Simulation summary

ordered Ga0.6In0.4P in R3m was studied in HSE03, where its computed smallest direct gap equals 1.324 eV. In experiments on Ga0.6In0.4P (alloy, F-43m), the band gap is 1.85 eV (approximate; 30-35 nm film made by In ion implantation of GaP(111) and annealing).
Within vdW-DF-C09, In2Al2AsSb3 in Pmm2 (remark: doubtful: the gap is so narrow that the bands may be crossed or inverted) is found to have a computed smallest direct gap of 0.082 eV.
Within r2SCAN+rVV10, YGaInN3 in P3m1 is found to have a computed smallest direct gap of 1.870 eV.
Within HSEsol, MgSiN2 in P3m1 (on the lattice of MgGeN2) is found to have a computed smallest direct gap of 2.238 eV. When MgSiN2 (Pna21) is measured, the smallest direct gap is 6.35 eV (film, optical transmittance).